Computed values

According to r2SCAN+D4, a neutral oxygen vacancy (site 3 of 5) in Cd5B3O9Cl (space group Cm) (36-atom cell) has a calculated width of the largest electronic gap close to E_F of 1.852 eV and a calculated energy separation between the highest filled and lowest empty states of 1.852 eV.
At the optPBE-vdW level, SiSSe (space group Cmmm) shows a calculated width of the largest electronic gap close to E_F of 1.914 eV and a calculated energy separation between the highest filled and lowest empty states of 1.914 eV.
At the HSE06 level, rock salt SnSe shows a calculated width of the largest electronic gap close to E_F of 0.248 eV and a calculated energy separation between the highest filled and lowest empty states of 0.248 eV. Measurements on SnSe (Pnma) find a band gap of 0.88 eV (polycrystal, 95% dense, UV-Vis-NIR reflectance).
At the LDA level, ruthenium at the silicon position in CdI2-type SiS2 (1 in 9) (remark: doubtful: the moment doesn't fit the electron count, so bands are partly filled on this k-mesh) shows a calculated width of the largest electronic gap close to E_F of 1.152 eV and a calculated energy separation between the highest filled and lowest empty states of 0.000 eV.
At the HSE06 level, gold at the magnesium position (site 1 of 2) in clinopyroxene MgGeO3 (1 in 8) (remark: doubtful) shows a calculated width of the largest electronic gap close to E_F of 1.962 eV. When undoped MgGeO3 (Pbca) is measured, the optical gap is 5.68 eV (polycrystal, 295 K, diffuse reflectance).
According to r2SCAN+D3(BJ), beta-TeO3 has a calculated width of the largest electronic gap close to E_F of 2.039 eV and a calculated energy separation between the highest filled and lowest empty states of 2.039 eV. In experiments on it, the optical gap is 3.1 eV (at an unstated temperature, by diffuse reflectance).
According to r2SCAN+rVV10, a neutral oxygen vacancy (site 1 of 5) in LuScHfO5 (space group Cmc21) (32-atom cell) has a calculated width of the largest electronic gap close to E_F of 3.038 eV and a calculated energy separation between the highest filled and lowest empty states of 1.533 eV.
According to HSE06, InGa2AlS6 (space group C2/c) has a calculated width of the largest electronic gap close to E_F of 2.280 eV and a calculated energy separation between the highest filled and lowest empty states of 2.280 eV.
According to GW (G0W0@r2SCAN), a neutral Zn vacancy in LiZn2GaO4 (space group I-42m) (32-atom cell) (remark: doubtful) has a calculated width of the largest electronic gap close to E_F of 1.729 eV.
At the B1WC level, ScIn3S6 (space group R3) shows a calculated width of the largest electronic gap close to E_F of 2.337 eV and a calculated energy separation between the highest filled and lowest empty states of 2.337 eV.
According to r2SCAN+D3(BJ), barium at the tungsten position (5-fold site) in La2W2O9 (space group P-1) (1 in 4) has a calculated width of the largest electronic gap close to E_F of 1.954 eV and a calculated energy separation between the highest filled and lowest empty states of 1.133 eV.
According to HSE06, neutral interstitial bromine in SnBr2 (space group Pnma) (24-atom cell) has a calculated width of the largest electronic gap close to E_F of 2.650 eV and a calculated energy separation between the highest filled and lowest empty states of 0.000 eV. As measured, undoped SnBr2 (Pnma) has a band gap of 3.4 eV.
At the DSH level, Ni2SiO4 spinel shows a calculated width of the largest electronic gap close to E_F of 5.896 eV, a calculated energy separation between the highest filled and lowest empty states of 5.896 eV and a largest on-site spin moment of 1.831 μB. Measurements on Ni2SiO4 (Pnma) find an ordered moment of 2.03 μB (for Ni, 2 K, neutron powder diffraction).
At the revPBE0 level, GaAl5As4Sb2 (space group P3m1) shows a calculated width of the largest electronic gap close to E_F of 1.374 eV and a calculated energy separation between the highest filled and lowest empty states of 1.374 eV.
At the PBEsol level, antimony at the copper position in SrCu2B2O6 (space group I4/mcm) (1 in 8) (remark: not the ground state; doubtful: two programs disagree under PBEsol) shows a calculated width of the largest electronic gap close to E_F of 1.289 eV and a calculated energy separation between the highest filled and lowest empty states of 0.000 eV.
At the HSE06 level, Fe substituting for Sn in Ag2CdSnSSe3 (space group Cm) (1 in 4) shows a calculated width of the largest electronic gap close to E_F of 0.782 eV, a calculated energy separation between the highest filled and lowest empty states of 0.000 eV, a total spin magnetic moment of the cell of 4 μB and a largest on-site spin moment of 3.776 μB.
According to HSE06, Y substituting for Ca in CaO2 (space group C2/c) (12.5% Y) (remark: doubtful) has a calculated width of the largest electronic gap close to E_F of 1.946 eV.
According to HSE06, ordered Ga0.25Al0.75N (space group P-4m2) has a calculated width of the largest electronic gap close to E_F of 4.480 eV and a calculated energy separation between the highest filled and lowest empty states of 4.480 eV. Experiment gives Ga0.25Al0.75N (alloy, wurtzite, P63mc) a band gap of 5.25 eV (film, 300 K, deep-UV photoluminescence).
According to HSE06, ordered Mg0.5Hg0.5I (space group P63/mmc) has a calculated width of the largest electronic gap close to E_F of 3.590 eV and a calculated energy separation between the highest filled and lowest empty states of 3.590 eV.
According to r2SCAN+rVV10, lead at the indium position in In2GaAl4P7 (space group Imm2) (1 in 4) (remark: doubtful) has a calculated width of the largest electronic gap close to E_F of 0.723 eV.
At the LDA level, barium at the potassium position (14-fold site) in K5PdO2I (space group P4/mmm) (1 in 20) shows a calculated width of the largest electronic gap close to E_F of 0.542 eV and a calculated energy separation between the highest filled and lowest empty states of 0.000 eV.
At the SCAN+rVV10 level, bromine at the selenium position (site 2 of 3) in ordered InSe0.5S0.5 (space group P3m1) (1 in 9) shows a calculated width of the largest electronic gap close to E_F of 0.851 eV and a calculated energy separation between the highest filled and lowest empty states of 0.000 eV.
According to HSE06, platinum at the indium position (site 2 of 2) in gamma-InSe (1 in 14) (remark: doubtful) has a calculated width of the largest electronic gap close to E_F of 0.647 eV. Measurements on undoped InSe (γ, R3m) find a band gap of 1.26 eV (single crystal, 300 K, direct).
At the LDA level, rhenium at the tin position in Sr2SnO4 (space group P42/ncm) (1 in 4) shows a calculated width of the largest electronic gap close to E_F of 1.901 eV and a calculated energy separation between the highest filled and lowest empty states of 0.187 eV. Experimentally, undoped Sr2SnO4 (Cmce) has an optical gap of 4.6 eV (roughly, at an unstated temperature, by optical absorption).
At the PBEsol level, yttrium at the barium position (10-fold site) in Ba4OBr6 (space group P63mc) (1 in 16) shows a calculated width of the largest electronic gap close to E_F of 3.878 eV and a calculated energy separation between the highest filled and lowest empty states of 0.043 eV.
At the r2SCAN+D3(BJ) level, Al4TiGeO10 (space group Amm2) shows a calculated width of the largest electronic gap close to E_F of 3.666 eV and a calculated energy separation between the highest filled and lowest empty states of 3.666 eV.
According to DD-RSH-CAM, S substituting for O (4-fold site) in SrAuO2 (space group C2/m) (1 in 12) has a calculated width of the largest electronic gap close to E_F of 3.380 eV and a calculated energy separation between the highest filled and lowest empty states of 3.380 eV.
According to PBEsol, tin at the vanadium position in scheelite-type LuVO4 (space group I41/a) (1 in 4) has a calculated width of the largest electronic gap close to E_F of 2.437 eV and a calculated energy separation between the highest filled and lowest empty states of 0.000 eV. As measured, LuVO4 (I41/amd) has an optical gap of 3.76 eV (at an unstated temperature, by optical absorption, on a single crystal).
According to r2SCAN+rVV10, a neutral sulfur vacancy (site 2 of 4) in LiMoS2 (space group P-1) (32-atom cell) has a calculated width of the largest electronic gap close to E_F of 0.599 eV and a calculated energy separation between the highest filled and lowest empty states of 0.599 eV.
According to r2SCAN50, a neutral titanium vacancy (site 2 of 3) in SrPb2Ti3O9 (space group Pm) (30-atom cell) has a calculated width of the largest electronic gap close to E_F of 4.980 eV and a calculated energy separation between the highest filled and lowest empty states of 4.980 eV.
According to HSE12s, antimony at the sulfur position (site 2 of 3) in CaPS3 (space group P21/c) (1 in 24) has a calculated width of the largest electronic gap close to E_F of 1.899 eV, a calculated energy separation between the highest filled and lowest empty states of 1.021 eV and a total spin magnetic moment of the cell of 1 μB.
According to HSE06, antimony at the tellurium position (site 2 of 2) in ordered Ba0.5Sr0.5Te (space group R3m) (1 in 14) (remark: doubtful: the cell isn't fully relaxed) has a calculated width of the largest electronic gap close to E_F of 1.417 eV, a calculated energy separation between the highest filled and lowest empty states of 0.735 eV, a total spin magnetic moment of the cell of 1 μB and a largest on-site spin moment of 0.408 μB.